First-principles data

At the HSE06 level, HgRuSr2O6 (No. 12) shows a volume of 13.9 Å³/atom.
According to r²SCAN, Ta2O5 (No. 65) ((001) in-plane biaxial strain of -1%) has a volume of 13.5 Å³/atom. Measurements on unstrained Ta2O5 (Pmmm) find a volume of 12.73 Å³/atom (diffraction).
According to vdW-DF2, Pd3TeS3Se2 (P3m1) has a volume of 22.3 Å³/atom.
At the r²SCAN level, SnGaZn2Au4La2 (No. 21) shows a volume of 21.8 Å³/atom.
According to AM05, RhKS2 (No. 164) has a volume of 19.9 Å³/atom.
According to r2SCAN+D3(BJ), BiSeI (C2/m) has a volume of 33.6 Å³/atom. In the lab, BiSeI (Pnma) shows a volume of 32.34 Å³/atom (293 K, diffraction).
According to optB88-vdW, PtZrTiSe6 (No. 149) has a volume of 24.3 Å³/atom.
According to rVV10, 1T-VS2 (under uniaxial strain of +1.2% in the [11-20] direction) has a volume of 17.8 Å³/atom.
At the BLYP level, Zn2LaMgGe2 (No. 164) shows a volume of 21.6 Å³/atom.
According to GAM, cubic antiperovskite Sr3NSb ((001) in-plane biaxial strain of -2%) has a volume of 28.6 Å³/atom.
At the OFR2 level, CaAgAs (I4/mmm) shows a volume of 21.5 Å³/atom. Experimentally, CaAgAs (P-62m) has a volume of 21.32 Å³/atom (diffraction).
At the r²SCAN level, Si3C (P-4m2) (+0.8% biaxial strain in the (001) plane) shows a volume of 14.9 Å³/atom.
According to vdW-DF-cx, BiSnBa2O6 (No. 225) has a volume of 15.9 Å³/atom.
According to r2SCAN+SOC, AuAgBaS2 (No. 67) has a volume of 23.3 Å³/atom.
According to r²SCAN, Zn6CoSr (No. 123) has a volume of 18.1 Å³/atom.
According to HSE06, Ga6N2P2SbAs (No. 1) has a volume of 18.4 Å³/atom.
At the LDA level, ZnO (No. 87) shows a volume of 13.6 Å³/atom. Experiment gives ZnO (P63mc) a volume of 11.90 Å³/atom (293 K, diffraction).
According to PET-MAD-S 1.6+D3(BJ) (machine-learned potential), AsSeCl (P3m1) (+3% biaxial strain in the (0001) plane) has a volume of 24.6 Å³/atom.
According to r2SCAN+rVV10, ordered VSi0.75Ge0.25S (No. 121) has a volume of 13.8 Å³/atom.
At the r²SCAN level, Al2RuHf (No. 216) shows a volume of 15.6 Å³/atom.
At the r²SCAN level, B2 AlRu shows a volume of 13.3 Å³/atom. In the lab, AlRu (Pm-3m) shows a volume of 13.39 Å³/atom (diffraction).
According to GFN1-xTB (tight binding), rhombohedral BN ((0001) in-plane biaxial strain of -0.75%) has a volume of 9.1 Å³/atom. In experiments on unstrained BN (F-43m), the volume is 5.91 Å³/atom (diffraction).
At the HSE06 level, AgK2F5 (No. 123) (remark: doubtful: it relaxed to a cell whose proportions differ from the given one's by over 8%) shows a volume of 19.2 Å³/atom.
At the GGA-PBEsol level, ordered W0.5Mo0.5SiC2 (No. 156) (under uniaxial strain of +2% in the [0001] direction) shows a volume of 11.5 Å³/atom.
According to GGA-PBEsol, MgBaGe (No. 129) has a volume of 27.8 Å³/atom. In experiments on it, the volume is 28.42 Å³/atom (diffraction).
At the r²SCAN level, BiNiLa (No. 216) shows a volume of 25.1 Å³/atom.
At the PET-OMat-S (machine-learned potential) level, Ti2NbGa (Fm-3m) shows a volume of 16.6 Å³/atom.
According to rev-vdW-DF2, KGaSnS4 (I-4) has a volume of 28.1 Å³/atom.
At the PET-OMat-S+D3(BJ) (machine-learned potential) level, PdRb2H6 (No. 225) (under uniaxial strain of -0.8% in the [110] direction) shows a volume of 16.5 Å³/atom.
According to GGA-PBEsol, CdPb4STe4 (No. 160) has a volume of 30.4 Å³/atom.
At the GGA-PBEsol level, In2AlAg3Te6 (No. 5) shows a volume of 31.9 Å³/atom.
According to PET-MAD-S 1.6 (machine-learned potential), Ga4Re3MnSi4 (No. 107) (under uniaxial strain of +3% in the [110] direction) has a volume of 13.5 Å³/atom.